Simulation summary

CS₁₄ (R-3m) by SevenNet-0+D3(BJ) (machine-learned potential) => volume 25.3 Å^3/atom; vs lab value: volume 25.30 Å³/atom (diffraction)
Sr₆Ag₃AlSn₂ (C2), ε_[001] = +2%, uniaxial by DFT-r2SCAN => volume 33.6 Å^3/atom